Calculated properties

| crystal | symmetry | system | functional | V/N [Å3/atom] | lab value |
|---|---|---|---|---|---|
| Ti2InS | R3m | - | BEEF-vdW | 18.0 | - |
| wurtzite BP | P6₃mc | uniaxially strained by -0.8% along [112̄0] | CAM-B3LYP | 11.5 | unstrained BP (F-43m): volume = 11.77 Å³/atom (diffraction) |
| MnFe₇ | Fm3̄m | - | DFT-r2SCAN | 12.5 | - |
| kesterite Cu₂MnGeS₄ | - | - | DFT-r2SCAN | 19.0 | - |
| ilmenite-type NaMnCl₃ | - | (112̄0) in-plane biaxial strain of +3% | DFT-HSE06 | 24.6 | unstrained NaMnCl3 (R-3): volume = 23.36 Å³/atom (diffraction) |
| Fr₂RbBiH₆ | Fm3̄m | - | HSE12 | 24.8 | - |
| K₂WO₂F₄ | C2/m | - | SCAN+rVV10 | 14.5 | - |
| BaSn2 | Imma | - | DFT-HSE06 | 33.9 | BaSn2 (P-3m1): volume = 34.65 Å³/atom (293 K, diffraction) |